DFT results

HfTi<sub>2</sub>TaO<sub>8</sub> (space group No. 44) was studied in r²SCAN, where its density ρ equals 7.085 g/cm^3, its ⟨d<sub>NN</sub>⟩ equals 1.982 angstrom, its length of lattice vector a equals 6.629 angstrom, its b equals 6.704 angstrom, its cell length c equals 6.151 angstrom and its mean distance between the tantalum site and the 6 closest atoms equals 1.993 angstrom.

antiperovskite Fe<sub>3</sub>PdN ((001) biaxial strain, ε = +1.2%) was studied in GGA-PBE, where its magnetic moment per atom equals 1.66 μ_B/atom.

Within WC, RbBe<sub>2</sub>BO<sub>3</sub>F<sub>2</sub> (space group No. 155) (remark: doubtful: it includes the strain energy of another functional's geometry) is found to have an E<sub>f</sub> of -2.85 eV atom⁻¹.

ZnGeN2 (space group P-6m2) (on the lattice of ZnSiN2) was studied in PBE+D3, where its D(E) averaged from about 0.2 eV below to about 0.2 eV above E<sub>F</sub> equals 0.368 states/eV per atom and its mean magnitude of the group velocity on the Fermi surface equals 3.239 10⁵ m/s.

Hf<sub>3</sub>VS<sub>8</sub> (space group No. 10) was studied in LDA, where its magnetic moment per atom equals 0.08 μ_B/atom.

Within SevenNet-l3i5 (machine-learned potential), ScLaLuAlO<sub>6</sub> (space group No. 146) (remark: without LO-TO splitting) is found to have a highest optical phonon frequency at Γ of 674 cm⁻¹.

Ga<sub>4</sub>AlAs<sub>5</sub> (space group No. 82) was studied in GGA-PBEsol, where its volume per atom equals 22.7 Å³/atom.

Within rVV10, CuOsCa<sub>2</sub>O<sub>6</sub> (space group No. 225) is found to have a D(E) averaged from about 0.2 eV below to about 0.2 eV above E<sub>F</sub> of 0.570 states/eV per atom, a spin polarisation of the electronic states near the Fermi level of 36.41 % and a max. atomic spin moment m<sub>s</sub> of 0.775 μ_B.

TaMoCuAl<sub>5</sub> (space group No. 123) ((001) biaxial strain, ε = -2%) was studied in GGA-PBEsol, where its computed E<sub>g</sub> equals 0.00 eV.

As measured, CdIn2Te4 (I-4) has a smallest direct gap of 1.25 eV (293 K, unpolarized, optical absorption). defect chalcopyrite cadmium indium telluride (space group No. 82) was studied in GGA-PBE, where its computed minimum direct energy gap equals 0.823 eV.

TiPtSi<sub>2</sub> (space group No. 51) was studied in GGA-PBE, where its E<sub>f</sub> equals -0.59 eV atom⁻¹.

Experiment gives CsO (Immm) a density of 4.74 g/cm³ (powder, X-ray density) and a = 4.322 Å (experimental cell quoted beside DFT, on the paper's own axes). cesium peroxide (CsO) (space group No. 71) was studied in GGA-PBE, where its density ρ equals 4.508 g/cm^3, its ⟨d<sub>NN</sub>⟩ equals 2.241 angstrom, its length of lattice vector a equals 4.371 angstrom, its b equals 6.576 angstrom, its cell length c equals 7.633 angstrom and its mean distance between the cesium site and the 6 closest atoms equals 3.043 angstrom.

Hg<sub>2</sub>SnSe<sub>2</sub>Te (space group No. 139) was studied in LDA, where its volume per atom equals 24.8 Å³/atom.

Within optB88-vdW, NbPt<sub>3</sub>S<sub>6</sub>Se<sub>2</sub> (space group No. 10) ((100) biaxial strain, ε = -1%) (remark: doubtful) is found to have a D(E) averaged from about 0.4 eV below to about 0.4 eV above E<sub>F</sub> of 0.345 states/eV per atom and an E(ε) − E(0) of 2.010 meV atom⁻¹.

Within rev-vdW-DF2, Cd<sub>3</sub>ZnSSe<sub>3</sub> (space group No. 160) is found to have a G<sub>H</sub> of 16.12 GPa, an E<sub>Hill</sub> of 43.82 GPa, a C<sub>11</sub> of 78.19 GPa, a C<sub>12</sub> of 41.93 GPa and a C<sub>13</sub> of 36.00 GPa.

Within GGA-PBEsol, Ti<sub>4</sub>AgCu<sub>3</sub> (space group No. 38) ((001) biaxial strain, ε = -1%) is found to have a D(E) averaged from about 0.2 eV below to about 0.2 eV above E<sub>F</sub> of 0.603 states/eV per atom, an E(ε) − E(0) of 1.568 meV atom⁻¹ and an average in-plane stress (tensile positive) of -1.554 GPa.